First-principles data

Formula  Space group  Case  Method  Remark  Magnetic moment [μB/atom]  experiment
manganese metasilicate  R-3  -  HSE06 hybrid DFT  -  0.00  -
LaCo2As2 (lanthanum cobalt arsenide)  I4/mmm  -  DFT (PBEsol)  -  0.33  net moment = 0.176 μB/atom (with 1.98 Co atoms per formula unit, at 10 K, from the magnetisation in a field, on a polycrystal)
intermetallic Mn5Ga3  P63/mcm  -  DFT (PBE)  -  1.71  -
intermetallic Co2NiMn  I4/mmm  on the lattice of Co2NiAl  DFT (PBE)  -  1.75  -
intermetallic Fe4Co3Ni  P4/mmm  -  r2SCAN+rVV10  -  2.31  -
CuVAsO6  Cc  -  DFT (PBE)  -  0.11  -
intermetallic Cu2CoAl  P-3m1  +1.5% uniaxial strain along [0001]  r2SCAN meta-GGA  -  0.00  -
Co2PtMn  Pmmm  -  DFT (PBEsol)  not the ground state; doubtful  0.84  -
Ba2FeCoO6 (barium iron cobalt oxide)  Fm-3m  -  DFT-LDA  -  0.60  -
ordered NiPS1.5Se1.5  R3  -  DFT-LDA  -  0.00  -
intermetallic CoCu2  Fm-3m  -  DFT (PBE)  -  0.58  -
Li2FeSe3 (lithium iron selenide)  Cm  -  DFT (PBEsol)  -  0.00  -
VNb2TaO8  Pm  +6.75% shear strain between [010] and [100]  r2SCAN meta-GGA  -  0.24  -
Ge2VPS5  P3m1  -  rVV10  -  0.20  -
intermetallic RuCo  R-3m  -  PW91  not the ground state; doubtful  0.44  -
Co3Si2 (cobalt silicide)  P-6m2  -  DFT (PBEsol)  -  0.26  -